Calculated properties

CuNiO2 [P21/m, No. 11] by r²SCAN => mean atomic volume 9.5 Å³/atom
Zn2P2Se6 [R-3, No. 148] by r²SCAN => ε_∞ (r2SCAN) 7.72
ideal β-cristobalite GaPO4 by GGA-PBE => D_calc 2.37 g/cc, formation energy with respect to competing phases 76 meV atom⁻¹, cohesive energy (E_coh) 5.13 eV/atom; vs lab value: GaPO4 (α-quartz homeotype, P3121): density = 3.57 g/cm³ (single crystal, 298 K)
ZnMnSi2O6 [C2/c] by r2SCAN+U => degree of spin polarisation of a current flowing in the best direction 0.0 %, largest altermagnetic splitting between spin-up and spin-down bands 0.00 eV, average AM spin splitting 0.000 eV
CoF2 [Pa-3] by G0W0@HSE06 => smallest direct QP gap between same-spin bands from one-shot GW on HSE06 7.33 eV, spin splitting of the conduction band edge (HSE06+G0W0) 0.00 eV, G0W0 quasiparticle band gap with an HSE06 starting point 7.33 eV, valence band edge spin splitting (HSE06+G0W0) 0.00 eV
Ba2PdO2F2 [I4/mmm, No. 139] by r²SCAN => B_0 90 GPa
YCo5 [P6/mmm] by r²SCAN => μ_0M (r2SCAN) 1.11 T, self-consistent r2SCAN anisotropy field 7.3 T, upper bound on the magnetic energy product calculated self-consistently with r²SCAN 247 kJ/m³, dimensionless magnetic hardness calculated self-consistently with r²SCAN 1.81
BaUTiO6 [P21/c] by r2SCAN+U => mean atomic volume 15.5 Å³/atom; vs lab value: volume = 15.32 Å³/atom (diffraction)
BaPtS [P213, No. 198] by r²SCAN => formation enthalpy -1.26 eV/atom
KLaMgMoO6 [P21/m, No. 11] by r²SCAN => net magnetic moment μ 0.00 μ_B/atom
NpVB4 [Cmmm, No. 65] by r²SCAN => mean atomic volume 10.1 Å³/atom
Gd2Be2O5 [C2/c, No. 15] by r²SCAN => largest local moment 6.85 μB, magnetic polarization J 0.00 T, min(E_non-FM) − E_FM -3 meV per magnetic atom